Calculated properties

| Crystal | Space group | System | experiment | Method | Remark | Result |
|---|---|---|---|---|---|---|
| FeTi6GeO16 | Pmmn, No. 59 | - | - | r²SCAN+U | - | formation energy -2.85 eV per atom |
| FeNi3 intermetallic | I4/mmm, No. 139 | - | - | DFT-r2SCAN | - | shear modulus 98 GPa; Young's modulus 253 GPa |
| Ta5Ru14Sn9 intermetallic | I4/mmm, No. 139 | - | - | DFT-r2SCAN | - | formation energy -0.25 eV per atom |
| lanthanum tin nitride (La3SnN) | R-3m, No. 166 | - | - | DFT-PBEsol | - | shear modulus 35 GPa; Young's modulus 89 GPa |
| Y2SeS2 | Pnma, No. 62 | - | - | HSE06+D3 | - | calculated band gap 1.19 eV |
| barium scandium oxide (Ba2Sc2O5) | P4/mbm, No. 127 | - | - | DFT-r2SCAN | - | shear modulus 53 GPa; Young's modulus 137 GPa |
| cesium zirconium nitride (CsZr3N4) | P6_3/mmc, No. 194 | - | - | r²SCAN+rVV10 | - | bulk modulus 156 GPa |
| Ca15Ge8SiO32 | P1, No. 1 | - | - | DFT-r2SCAN | - | formation energy -2.76 eV per atom |
| calcium magnesium zirconium oxide (CaMgZr12O26) | R-3, No. 148 | - | - | r²SCAN+rVV10 | - | bulk modulus 211 GPa |
| Ba2Sr2Ni8V8O31F | P1, No. 1 | gap: own, wavelength: 800, thickness: 500 | - | r²SCAN+U with independent particles and r²SCAN+U's gap, where absorption reaches 1 per μm | - | photon energy at which absorption reaches 1 per μm 1.50 eV |
| manganese beryllium phosphide (MnBe2P2) | P4_2/nmc, No. 137 | - | - | DFT-r2SCAN | - | magnetic moment 0.00 μB per atom |
| silver magnesium chloride (AgMgCl3) | R-3, No. 148 | - | - | r²SCAN+rVV10 | - | shear modulus 10 GPa; Young's modulus 27 GPa |
| zinc beryllium sulfide (ZnBeS2) | Pmc2_1, No. 26 | - | - | HISS | - | calculated band gap by HISS 4.89 eV; calculated excess of the least direct gap over the band gap by HISS 0.19 eV |
| Ti2V9Se16 | P-1 | - | - | DFT-PBEsol | - | magnetic moment 0.00 μB per atom |
| SrIn2GeN4 | I-42m, No. 121 | - | - | r²SCAN+rVV10 | - | formation energy -0.42 eV per atom |
| Hg4Cd5ZnTe2S8 | C2, No. 5 | - | - | r²SCAN+rVV10 | - | volume 26.2 Å³ per atom |
| LiGaWTeO8 | P2, No. 3 | - | - | DFT-r2SCAN | - | formation energy -1.88 eV per atom |
| cadmium zinc tin nitride (CdZn3Sn4N8) | C2, No. 5 | - | - | r²SCAN+rVV10 | - | volume 13.8 Å³ per atom |
| alpha-BiTaO4 | - | - | BiTaO4 (P-1): band gap 2.77 eV (powder, UV-visible diffuse reflectance) | HSE06 with spin-orbit coupling | - | calculated band gap 4.18 eV |
| Mn3Al intermetallic | I4/mmm, No. 139 | - | - | DFT-r2SCAN | - | bulk modulus 101 GPa |
| Pd4Al3Sn intermetallic | P2_1, No. 4 | (100)-oriented surface, slab: large | - | DFT-r2SCAN | - | adsorption energy of C by r2SCAN 4.16 eV; adsorption energy of CH3 by r2SCAN 0.79 eV; adsorption energy of C less that of CH3 by r2SCAN 3.37 eV |
| KSn2I4Cl(001) slab | Cmcm, No. 63 | - | - | DFT-r2SCAN | - | surface energy 0.08 J/m² |
| gallium sulfide (GaS) | P-62c, No. 190 | - | GaS (P63/mmc): volume 21.57 Å³/atom (diffraction) | rev-vdW-DF2 | - | volume 22.7 Å³ per atom |
| rubidium tin oxide (Rb2SnO3) | Cmcm, No. 63 | - | - | DFT-HSE06 | - | calculated band gap 3.94 eV |
| LiCuZn4 intermetallic | Amm2, No. 38 | (001)-oriented surface | - | the study of adsorption in HSE06+D4 (starting from r²SCAN's structures) | - | adsorption energy of H by HSE06+D4 -0.28 eV; adsorption energy of CO by HSE06+D4 -0.72 eV; adsorption energy of H less that of CO by HSE06+D4 0.44 eV |
| RbAgUTeS2 | Cmcm | - | - | r²SCAN+rVV10 | the magnetic order is undecided | magnetic moment 0.33 μB per atom |
| FeGeSi30(010) slab | P1, No. 1 | - | - | r²SCAN+rVV10 | - | semilocal electron affinity 4.31 eV; semilocal ionisation energy 5.03 eV |
| Co3Rh2Pd4 | Cmcm | - | - | DFT-r2SCAN | - | magnetic moment 1.13 μB per atom |
| α-quartz-type GaAsO4 | P3_121, No. 152 | - | - | DFT-r2SCAN | - | magnetic moment 0.00 μB per atom |
| NaGdCu8Mg2Si4Te4Se12 | Pm | - | - | DFT-r2SCAN | the magnetic order is undecided | magnetic moment 0.22 μB per atom |
| Ba2Ag2ZnO2Se2 | Cmce | (310) surface | - | DFT-r2SCAN | - | surface energy 0.60 J/m² |
| Ga2Ge2O7 | P-1, No. 2 | - | - | derived from the study of a defect (r²SCAN, against HSE06's band edges), and from the study of self-trapping (r²SCAN, with the carrier's self-interaction removed) | - | cost of replacing a hole by a proton -1.28 eV |